Simulation summary

crystal  symmetry  system  theory  remark  result  measured
titanium monoaluminide (010) surface  Pmma, no. 51  5.8 Å film  mBEEF  -  vacuum work function 4.11 eV  -
Al1 In6 P7  R3m, no. 160  neutral vacancy on the P sublattice (V_P) (site 5 of 7), 42-atom cell  vdW-DF-C09  doubtful  total spin magnetic moment of the cell 0.377 μB; highest spin moment of any atom 0.123 μB  -
In1 Pd2 Rh1 Sc4  R-3m, no. 166  neutral Pd on the In site (Pd_In), 32-atom cell  r²SCAN  -  mean radial shift ⟨Δr⟩ of the defect's first neighbours (negative if inward) -0.030 angstrom; maximum displacement of a host atom from its unrelaxed position 0.124 angstrom  -
In1 Pd7 Sb2  I4/mmm, no. 139  -  GGA-PBEsol  -  lowest zone-centre optic mode frequency (negative when imaginary) 67.92 cm⁻¹  -
La2Ag4ZnAl3  C222  Ge substituting for Al (4-fold site), 1 in 9  HSEsol  -  N(E) within ~0.4 eV of EF 0.504 states/eV per atom  -
Ni1 Pt2 Y3  P4/mmm, no. 123  -  HISS  -  computed energy gap 0.00 eV  -
4H-SnS2  P63mc  Be substituting for Sn, 1 in 8  evGW0@r2SCAN  -  computed widest gap in the density of states around EF 2.363 eV; computed highest occupied to lowest unoccupied eigenvalue gap 2.363 eV  undoped SnS2 (4-layer polytype, P63mc): band gap = 2.22 eV (optical absorption)
Al2 Au2 Y1  I4/mmm, no. 139  -  r²SCAN  -  lattice parameter a 4.120 angstrom; c-axis lattice parameter 11.57 angstrom; mass per unit volume 9.077 g/cc; mean nearest-neighbour distance 2.696 angstrom; closest atom–atom distance 2.565 angstrom  -
Al1 Cu1 Pt2  P4/mmm, no. 123  -  HSE  -  N(E) within ~0.4 eV of EF 0.164 states/eV per atom  -
ordered Sn0.25Ge0.75Se2  C2, no. 5  -  GGA-PBEsol  doubtful  average ε∞ 8.163; isotropically averaged refractive index n(λ → ∞) 2.857  -
Zr3TiTe8  R-3m  sheet, 1 layer  HSE06+D3(BJ)  -  computed energy gap 0.00 eV  -
Al1 Ga2 In4 O12 Sc1  P1, no. 1  -  GGA-PBEsol  doubtful: it relaxed to a cell whose proportions differ from the given one's by over 8%  V/N 12.1 Å³/atom  -
Au1 Ca1 Se1 Te2 Y1  Cmcm, no. 63  Mg on the Au site (Mg_Au), 1 in 6  r²SCAN  -  lattice parameter a 4.256 angstrom; b-axis length 14.32 angstrom; c-axis lattice parameter 10.84 angstrom; doped-site bond distance d_avg, averaged over the 4 nearest neighbours 2.633 angstrom; change in cell volume per atom 0.476 %  -
Al4 Co3 Cu1 (110) surface  P2/m, no. 10  6.9 Å film  r²SCAN  -  computed energy gap 0.00 eV  -
lanthanum orthovanadate (100) surface  P4/nbm, no. 125  11.5 Å film  GGA-PBEsol  -  electron affinity χ 4.21 eV  -
TlOCl  -  I substituting for Cl in a sheet, 1 in 8  HSEsol  doubtful  ionization potential 8.01 eV  -
Cr1 N3 Sr2 (001) surface  P-1, no. 2  6.0 Å film  TASK  -  computed energy gap 1.78 eV  -
As1 Fr1 Li2 (010) surface  Pmmn, no. 59  14.1 Å film  GGA-PBEsol  -  ionization potential 2.73 eV  -
Au1 S2 Sc1 Se1 Sn1  Cmcm, no. 63  Br on the Se site (Br_Se), 1 in 6  MS-PBEl  doubtful: it includes the strain energy of another functional's geometry  substitution energy E_sub 0.29 eV  -
La1 Mg1 N1 O1  Pmc21, no. 26  neutral vacancy on the N sublattice (V_N), 32-atom cell  GGA-PBEsol  -  total spin magnetic moment of the cell 1 μB; highest spin moment of any atom 0.036 μB  -
Co1 Pt2 Rh1 (11-20) surface  R-3m, no. 166  8.1 Å film  GGA-PBEsol  -  net magnetization 0.63 μB/atom  -
benitoite-type BaSi4O9  -  Au on the Si site (Au_Si) (6-fold site), 1 in 8  PBE0  -  computed highest occupied to lowest unoccupied eigenvalue gap 3.025 eV; total spin magnetic moment of the cell 1 μB; highest spin moment of any atom 0.431 μB  -
Y2TeSe  P63/mmc  S substituting for Se, 1 in 8  HSE  -  substitution energy E_sub -0.47 eV  -
Au2 Y3 Zn1 (110) surface  P4/mmm, no. 123  10.1 Å film  r²SCAN  -  mean nearest-neighbour distance 2.969 angstrom; extent of the slab's atomic coordinates along the surface normal 7.662 angstrom; closest atom–atom distance 2.940 angstrom  -